Simulation summary

Calculations on ZrNiS2 (#156) with r²SCAN yield a volume of 17 Å³ per atom. Calculations on V4HO5 (#13) with r²SCAN+U yield a volume of 10 Å³ per atom. Calculations on Mo2TaB4 (#71) with r²SCAN yield a volume of 10 Å³ per atom. With r²SCAN, we obtain for OsLaSr2O6 (#2) a volume of 15 Å³ per atom. Calculations on La4CuCoO8 (C2/m) with r²SCAN+U yield a volume of 14 Å³ per atom. Calculations on perovskite NiSmO3 (#62) with GGA-PBE yield a volume of 11 Å³ per atom. Experiment gives it a volume of 10.96 Å³/atom (diffraction). Calculations on NbOI2 (#5) with r²SCAN+rVV10 yield a volume of 27 Å³ per atom. Calculations on K3BF6 (#225) with r²SCAN0 yield a volume of 14 Å³ per atom.